Calculated properties

Task: estimate the PET-OMat-S (machine-learned potential) result for tetragonal TiTaRu$_2$ in P4/mmm, no. 123.
Answer: elastic constant C44 82.09 GPa

Q: What does PET-MAD-S 1.6+D3(BJ) (machine-learned potential) give for tetragonal ordered RbBr$_{0.5}$I$_{0.5}$ in P4/mmm, no. 123?
A: The elastic constant C44 is 8.41 GPa.

Q: What does PBE give for In4P3Sb in P3m1?
A: The elastic constant C44 is 21.25 GPa.

Task: estimate the PBEsol result for trigonal CdHgZnTe$_3$ in P3m1, no. 156.
Answer: elastic constant C44 13.63 GPa, Poisson's ratio (Hill average) 0.341, longitudinal speed of sound in a polycrystal 3.124 km/s, transverse speed of sound in a polycrystal 1.536 km/s and elastic Debye temperature 161.3 K

Measurements on InN (P63mc) find a nanoindentation hardness of 8.8 GPa (295 K, nanoindentation on the basal faces) and a Debye temperature of 660 K (298 K). Measurements on InN (P63mc) find a C44 of 55 GPa (film, grazing-incidence inelastic x-ray scattering).
Task: estimate the PET-MAD-S 1.6 (machine-learned potential) result for wurtzite InN.
Answer: elastic constant C44 48.64 GPa, Poisson's ratio (Hill average) 0.327, Vickers hardness (empirical estimate) 8.231 GPa, longitudinal speed of sound in a polycrystal 5.550 km/s, transverse speed of sound in a polycrystal 2.815 km/s and elastic Debye temperature 376.4 K

Task: estimate the PBEsol result for tetragonal Ga$_2$NAs in P$\bar{4}$m2, no. 115 (on the lattice of Ga2NP).
Answer: elastic constant C44 67.15 GPa

Q: What does MEAM (force field) give for rhombohedral FeCo$_3$Ni in R3m, no. 160?
A: The elastic constant C44 is 70.38 GPa, the Poisson's ratio (Hill average) is 0.321, the longitudinal speed of sound in a polycrystal is 5.946 km/s, the transverse speed of sound in a polycrystal is 3.054 km/s and the elastic Debye temperature is 455.2 K.

As measured, TiN (Fm-3m) has a C44 of 163 GPa (cubic).
Task: estimate the LDA result for rock-salt TiN.
Answer: elastic constant C44 179.7 GPa

Q: What does MACE-MPA-0 (machine-learned potential) give for tetragonal PbSnTi$_2$O$_6$ in P4/mmm, no. 123?
A: The elastic constant C44 is 87.91 GPa, the Poisson's ratio (Hill average) is 0.295, the longitudinal speed of sound in a polycrystal is 6.545 km/s, the transverse speed of sound in a polycrystal is 3.530 km/s and the elastic Debye temperature is 506.6 K.

Task: estimate the SevenNet-0 (machine-learned potential) result for Co6PtMn in P4/mmm.
Answer: elastic constant C44 70.37 GPa, Poisson's ratio (Hill average) 0.353, longitudinal speed of sound in a polycrystal 4.695 km/s, transverse speed of sound in a polycrystal 2.235 km/s and elastic Debye temperature 330.5 K

Q: What does PBEsol give for cubic ScNiAs in F$\bar{4}$3m, no. 216?
A: The elastic constant C44 is 77.86 GPa, the Poisson's ratio (Hill average) is 0.258, the longitudinal speed of sound in a polycrystal is 6.067 km/s, the transverse speed of sound in a polycrystal is 3.465 km/s and the elastic Debye temperature is 455.6 K.

Q: What does MACE-MPA-0 (machine-learned potential) give for trigonal Au$_2$PbSnO$_4$ in P$\bar{3}$m1, no. 164?
A: The elastic constant C44 is 17.09 GPa.

Q: What does PET-OMat-S (machine-learned potential) give for tetragonal Ba$_2$FeTaO$_6$ in P4/mmm, no. 123?
A: The elastic constant C44 is 96.77 GPa.

Task: estimate the SevenNet-l3i5 (machine-learned potential) result for tetragonal Fe$_2$Pt$_3$Pd$_3$ in P4mm, no. 99.
Answer: elastic constant C44 80.33 GPa, Poisson's ratio (Hill average) 0.358, longitudinal speed of sound in a polycrystal 4.695 km/s, transverse speed of sound in a polycrystal 2.211 km/s and elastic Debye temperature 301.1 K

Task: estimate the PET-OMat-S (machine-learned potential) result for In3Ga2Al2P7 in R3m.
Answer: elastic constant C44 33.60 GPa

Task: estimate the GFN1-xTB (tight binding) result for trigonal ordered Ga$_{0.5}$Al$_{0.5}$As in P3m1, no. 156.
Answer: elastic constant C44 23.83 GPa, Poisson's ratio (Hill average) 0.293, Vickers hardness (empirical estimate) 4.442 GPa, longitudinal speed of sound in a polycrystal 4.735 km/s, transverse speed of sound in a polycrystal 2.560 km/s and elastic Debye temperature 300.0 K

Task: estimate the PBE result for tetragonal ordered Ga$_{0.5}$Al$_{0.5}$Bi in P$\bar{4}$m2, no. 115 (on the lattice of GaAlSb2) (remark: doubtful).
Answer: elastic constant C44 22.28 GPa, Poisson's ratio (Hill average) 0.365, longitudinal speed of sound in a polycrystal 3.388 km/s, transverse speed of sound in a polycrystal 1.562 km/s and elastic Debye temperature 168.3 K

Q: What does PET-OMat-S (machine-learned potential) give for Fe2Co2Pt3 in I4mm?
A: The elastic constant C44 is 96.70 GPa.

Task: estimate the PBE result for trigonal Si$_6$GeSn$_5$ in P3m1, no. 156 (remark: doubtful).
Answer: elastic constant C44 29.49 GPa, Poisson's ratio (Hill average) 0.266, Vickers hardness (empirical estimate) 4.802 GPa, longitudinal speed of sound in a polycrystal 4.814 km/s, transverse speed of sound in a polycrystal 2.718 km/s and elastic Debye temperature 300.7 K

Task: estimate the MACE-MPA-0 (machine-learned potential) result for tetragonal Fe$_6$PtPd$_5$ in P4/mmm, no. 123.
Answer: elastic constant C44 97.39 GPa

Task: estimate the SevenNet-l3i5 (machine-learned potential) result for trigonal CuGaOS in P3m1, no. 156.
Answer: elastic constant C44 20.93 GPa, Poisson's ratio (Hill average) 0.385, longitudinal speed of sound in a polycrystal 4.383 km/s, transverse speed of sound in a polycrystal 1.898 km/s and elastic Debye temperature 257.4 K

Task: estimate the MACE-MPA-0+D3(BJ) (machine-learned potential) result for rhombohedral ordered BiSbSe$_{0.5}$Te$_{2.5}$ in R3m, no. 160.
Answer: elastic constant C44 25.55 GPa and Poisson's ratio (Hill average) 0.291

Task: estimate the SevenNet-0 (machine-learned potential) result for trigonal Cu$_2$ScGaO$_4$ in P$\bar{3}$m1, no. 164.
Answer: elastic constant C44 15.73 GPa

Task: estimate the MACE-MPA-0 (machine-learned potential) result for tetragonal RuRhNiAl$_3$ in P4mm, no. 99.
Answer: elastic constant C44 107.3 GPa, Poisson's ratio (Hill average) 0.263, longitudinal speed of sound in a polycrystal 6.667 km/s, transverse speed of sound in a polycrystal 3.783 km/s and elastic Debye temperature 531.4 K

Task: estimate the PET-OMat-S+D3(BJ) (machine-learned potential) result for tetragonal Cs$_2$PbZnBr$_6$ in I4/m, no. 87.
Answer: elastic constant C44 5.79 GPa

Q: What does rigid-ion Morse (force field) give for trigonal ordered Zn$_2$Ge$_{0.5}$Si$_{0.5}$O$_4$ in P3m1, no. 156?
A: The elastic constant C44 is 58.05 GPa, the Poisson's ratio (Hill average) is 0.357, the longitudinal speed of sound in a polycrystal is 5.500 km/s, the transverse speed of sound in a polycrystal is 2.597 km/s and the elastic Debye temperature is 394.6 K.

Q: What does PET-OMAD-S (machine-learned potential) give for trigonal HfTi$_2$N$_3$ in P$\bar{3}$m1, no. 164?
A: The elastic constant C44 is 193.3 GPa, the Poisson's ratio (Hill average) is 0.247, the longitudinal speed of sound in a polycrystal is 7.262 km/s, the transverse speed of sound in a polycrystal is 4.210 km/s and the elastic Debye temperature is 645.1 K.

Task: estimate the MACE-MPA-0 (machine-learned potential) result for trigonal B$_2$NP in P3m1, no. 156.
Answer: elastic constant C44 87.18 GPa, Poisson's ratio (Hill average) 0.290, Vickers hardness (empirical estimate) 13.83 GPa, longitudinal speed of sound in a polycrystal 10.07 km/s, transverse speed of sound in a polycrystal 5.481 km/s and elastic Debye temperature 873.0 K

Q: What does GFN1-xTB (tight binding) give for InGa3N3As in P3m1?
A: The elastic constant C44 is 25.05 GPa, the Poisson's ratio (Hill average) is 0.322, the Vickers hardness (empirical estimate) is 4.794 GPa, the longitudinal speed of sound in a polycrystal is 4.646 km/s, the transverse speed of sound in a polycrystal is 2.383 km/s and the elastic Debye temperature is 313.0 K.

Task: estimate the PET-MAD-S 1.6 (machine-learned potential) result for trigonal LiCuAl$_2$ in P$\bar{3}$m1, no. 164.
Answer: elastic constant C44 9.29 GPa and Poisson's ratio (Hill average) 0.177

Q: What does PBEsol give for trigonal GaAlNP in P3m1, no. 156?
A: The elastic constant C44 is 48.25 GPa, the Poisson's ratio (Hill average) is 0.305, the Vickers hardness (empirical estimate) is 7.428 GPa, the longitudinal speed of sound in a polycrystal is 6.781 km/s, the transverse speed of sound in a polycrystal is 3.593 km/s and the elastic Debye temperature is 480.1 K.

Experiment gives ZrN (Fm-3m) a C44 of 138 GPa (rock salt), a Poisson's ratio of 0.25 and a Debye temperature of 515 K (calorimetric).
Task: estimate the PBEsol result for rock-salt ZrN in Fm-3m.
Answer: elastic constant C44 124.6 GPa, Poisson's ratio (Hill average) 0.250, longitudinal speed of sound in a polycrystal 8.108 km/s, transverse speed of sound in a polycrystal 4.683 km/s and elastic Debye temperature 679.9 K